Calculated properties

crystal; symmetry; case; functional; result; experiment
ScV3O9; P21/m; -; hybrid DFT (HSE06); volume 12 A^3/atom; -
K2BaMg2Pb5; Immm; -; Meep, on r2SCAN; "wire-grid PER at 365 nm 22.9 dB; wire-grid transmittance T at λ = 365 nm 67 %"; -
CuScSe2; R3m; -; Boltzmann equation in the hybrid HSE06; "coherence fraction κ_C/κ_L at 300 K (HSE06, BTE) 6.16 %; HSE06 Boltzmann-transport lattice thermal conductivity anisotropy (highest/lowest direction) at 300 K 1.37; smallest principal value of the HSE06 BTE lattice thermal conductivity tensor at 300 K 1.93 W/m-K; mean ratio of phonon linewidth to phonon frequency at 300 K from the Boltzmann equation with HSE06 force constants 6.92 %; κ_l,avg (HSE06, T = 300 K) 2.41 W/m-K"; -
BaY2Te4; Pnma; -; r2SCAN's bands fitted to HSE06's (with spin-orbit coupling); bandgap of the input band structure (HSE06 with SOC) 1.17 eV; -
Mg2AsN3; Cmc21; -; DFT (r2SCAN); r2SCAN Boltzmann-transport lattice thermal conductivity κ_l along the best-conducting direction at 300 K 50.54 W/m-K; -
ordered Mg0.5Zn0.5Te0.5Se0.5; R3m; -; phonons at Γ and the response to a field (r2SCAN+rVV10); "ε_static as supplied to AMSET 8.4; effective energy of the polar optical phonons 33 meV"; -
YPd2In; P63/mmc; -; DFT (r2SCAN); total magnetic moment per atom 0.0 μ_B/atom; -
MgAuGa; P-62m; -; DFT (r2SCAN); heat of formation -0.4 eV atom⁻¹; -
BiSb3S6; P21/m; -; r2SCAN+rVV10; bulk modulus K 32 GPa; -
Suzuki-type Na6MnCl8; -; -; DFT (r2SCAN); "maximum magnetic moment on an individual atom 4.47 μB; saturation magnetic polarisation J_s 0.00 T; energy advantage of parallel spin alignment over the best alternative arrangement -1 meV per magnetic atom"; -
Cd2Ge3O8; C2/m; -; DFT (r2SCAN); heat of formation -1.7 eV atom⁻¹; -
defect chalcopyrite CdGa2Te4; I-4; -; r2SCAN+rVV10 with the gap of HSE06, with independent particles; maximum refractive index over all polarization directions at a wavelength of 1550 nm 2.98; -
Li8Mg; R-3; spin-orbit: if heavy; DFT (r2SCAN); "r2SCAN electron-phonon resistivity at 300 K in the lowest-resistivity direction, including any SOC correction 16.27 μΩ-cm; r2SCAN electrical resistivity anisotropy ratio (max/min, including any SOC correction) 1.02; phonon-limited resistivity at 77 K from the Ziman formula (r2SCAN, including any spin-orbit correction) 2.73 μΩ-cm; (1/ρ)(dρ/dT) of the phonon-limited resistivity at 300 K in r2SCAN with any SOC correction 0.364 % per K; τ_Drude(300 K) 8.18 fs; r2SCAN plasma frequency 6.03 eV"; -
CrCoSi; Pnma; -; DFT (r2SCAN); "cutoff MFP giving half of the total lattice thermal conductivity at 300 K by the BTE with the r2SCAN meta-GGA 93.0 nm; four-phonon scattering fraction for heat-carrying modes at 300 K from the Boltzmann transport equation with r2SCAN 2.0 %; κ_L(isotopically pure)/κ_L(natural) − 1 (r2SCAN, 300 K) 1.02 %"; -
Gd3Cu3Sb4; I-43d; -; DFT (r2SCAN); "shear modulus G 54 GPa; Young's modulus (Y) 132 GPa"; -
ThOTe; P4/nmm; -; AMSET without the carriers' screening of phonons (r2SCAN's bands fitted to HSE06's, with spin-orbit coupling); "relative contribution of polar optical phonons to hole scattering in the pure crystal at 600 K 99 %; p-type power factor anisotropy at 600 K (AMSET, best-axis peak over worst-axis value at the same doping) 4.0; doping-optimised p-type AMSET power factor along the most favourable axis at 600 K 6.9 μW/(cm K²); hole conductivity σ_p from AMSET (10¹⁹ holes/cm³, 600 K) 89 S/cm; hole mobility at p = 10¹⁹ cm⁻³ and 600 K (AMSET) 48 cm²/Vs"; -
Ti5Si4; P41212; pH: 7; a Pourbaix diagram (r2SCAN, with tabulated energies of ions and oxides); "ΔG_pbx (pH 7, 1.23 V) 8.30 eV atom⁻¹; mole fraction of constituent elements other than O and H leached or evolved as gas at 1.23 V, pH 7 44 %; Pilling–Bedworth ratio for the O-containing solids formed at pH 7 and 1.23 V 1.1"; -
TaO(PO4); P4/n; -; r2SCAN, of the electrons alone, at long wavelengths; "birefringence δ 0.053; refraction index 1.928"; -
Sr2FeUO6; P21/c; temperature: 300; hybrid DFT (HSE06); "relative weight of the four-phonon channel in the scattering of phonons that carry heat, from HSE06-based Boltzmann transport at 300 K 7.2 %; MFP below which phonons contribute 50% of κ_lat at 300 K (HSE06, BTE) 19.5 nm"; -
RhSn2; I4/mcm; -; DFT (r2SCAN); "crystal density 9.54 g/cm³; energy relative to competing phases 51 meV/atom; atomization energy per atom 4.31 eV atom⁻¹; density of states at the Fermi level 0.39 per eV per atom"; RhSn2 (CoGe2 type): density = 9.39 g/cm³ (low-temperature form)
Sr2AuN; Cmcm; -; r2SCAN, from the Fermi surface; mean plasma energy ħω_p 0.84 eV; -
Cu2ZnGeTe2S2; C2; (10-1) surface plane; DFT (r2SCAN); surface formation energy 0.4 J m⁻²; -
NiAsO3; R3; -; r2SCAN+U; heat of formation -1.2 eV atom⁻¹; -
cubic EuF2; -; -; DFT (r2SCAN); Young's modulus (Y) 86 GPa; -
ordered BeSe0.5S0.5; P-4m2; -; PBEsol, with HSE06's band energies; "weighted hole mobility μ(m*_DOS/m_e)^(3/2) 110 cm²/Vs; basal-plane hole mobility (tetragonal, trigonal or hexagonal crystal) 270 cm²/Vs"; -
BaCd4Ge2; Cmmm; -; PBEsol with the coupling to phonons; electronic specific heat coefficient γ 6.62 mJ/(mol K²); -
Th3N4; R-3m; (01-15) surface plane; DFT (r2SCAN); surface formation energy 1.0 J m⁻²; -
Li2Pr2Cu15; R-3m; (11-20) surface plane; DFT (r2SCAN); surface formation energy 1.3 J m⁻²; -
Ca3Ni4Si4; Immm; (100) surface, no spin; DFT (r2SCAN); workfunction 3.8 eV; -
Sc2TiPt3; P4/mmm; -; revTPSS; "crystal density 11.86 g/cm³; density of states at the Fermi level 0.78 per eV per atom"; -
Ba2NiSi3; P-62m; -; DFT-PBEsol; line resistivity at 8 nm linewidth and 300 K (square cross-section) 30.2 μΩ-cm; -
CuGePS; R3m; -; DFT (r2SCAN); heat of formation -0.3 eV atom⁻¹; -